When rhombohedral Mg4TeSe3 (space group R3m, No. 160) (ε_biax = -3% in the (0001) plane, all other strains zero) is calculated with DFT-r2SCAN, the mean electron mass is 0.22 electron masses. When monoclinic Cu4In3AlO8 (copper indium aluminum oxide) (space group P2/m, No. 10) is calculated with DFT (LDA), the calculated band gap is 0.59 eV. We ran mBJ on trigonal GaAl2N3 (gallium aluminum nitride) (space group P3m1, No. 156) and found that its mean electron mass is 0.34 electron masses. We ran DFT-PBEsol on tetragonal Cu2HgHfS4 (copper mercury hafnium sulfide) (space group I-42m, No. 121) and found that its volume is 20.6 Å³ per atom. When trigonal S (space group P3121, No. 152) is calculated with DFT-PBE (remark: doubtful: it relaxed to a cell whose proportions differ from the given one's by over 8%; without LO-TO splitting), the top optical phonon is 484 cm⁻¹. As measured, S (Fddd) has a highest zone-centre phonon of 477 cm⁻¹ (the highest of the modes with A_g symmetry, below 20 K, by vibrational spectroscopy). We ran SCAN on monoclinic Ga3AlSb4 (gallium aluminum antimonide) (space group Cc, No. 9) (remark: doubtful: it includes the strain energy of another functional's geometry) and found that its energy of formation is -0.17 eV per atom. We ran MACE-MPA-0 (machine-learned potential) on monoclinic MgZn4O5 (magnesium zinc oxide) (space group Cm, No. 8) (biaxially strained by -2.4% in the (100) plane) and found that its energy relative to the unstrained cell is 8.452 meV/atom and its mean in-plane stress, positive in tension is -4.511 GPa. When monoclinic GeSiO4 (space group P21/c, No. 14) is calculated with DFT-PBEsol (remark: without LO-TO splitting), the top optical phonon is 777 cm⁻¹.